Computed values

We ran PET-OMAD-S (machine-learned potential) on Al1 Ga2 N1 P2 (#119) (ε_biax = -3.6% in the (001) plane) and found that its atomic volume is 16 A^3/atom. We ran PET-OMat-S (machine-learned potential) on Au2 Sb1 Sn1 (#166) (ε_biax = -1.5% in the (11-20) plane) and found that its atomic volume is 24 A^3/atom. Measurements on unstrained CuInTe2 (I-42d) find a volume of 29.33 Å³/atom (diffraction). We ran PBEsol on chalcopyrite CuInTe2 (ε_[100] = -2%, uniaxial) and found that its atomic volume is 29 A^3/atom. When Ga3 In1 P3 Sb1 (#38) is calculated with vdW-DF2, the atomic volume is 27 A^3/atom. We ran PBEsol+D3(BJ)-ATM on Al3 As1 Ga1 P1 Sb2 (#38) and found that its atomic volume is 24 A^3/atom. In the lab, MgCo6P4 (P-6m2) shows a volume of 11.62 Å³/atom (diffraction). When MgCo6P4 (P-6m2) is calculated with r²SCAN, the atomic volume is 11 A^3/atom. We ran PBEsol on Ni3In (P63/mmc) and found that its atomic volume is 13 A^3/atom. We ran r²SCAN on Ba1 Nb1 O6 Sc1 Sr1 (#8) and found that its atomic volume is 14 A^3/atom. We ran HSE06 on As2 Ga3 In1 P2 (#38) and found that its atomic volume is 23 A^3/atom. We ran BEEF-vdW on chalcopyrite CuGaTe2 (#122) and found that its atomic volume is 29 A^3/atom. We ran HISS on Al3GaC2O2 (Fmm2) (-0.8% uniaxial strain along [010]) and found that its atomic volume is 11 A^3/atom. We ran PBEsol on YMnSi (P4/nmm) and found that its atomic volume is 18 A^3/atom.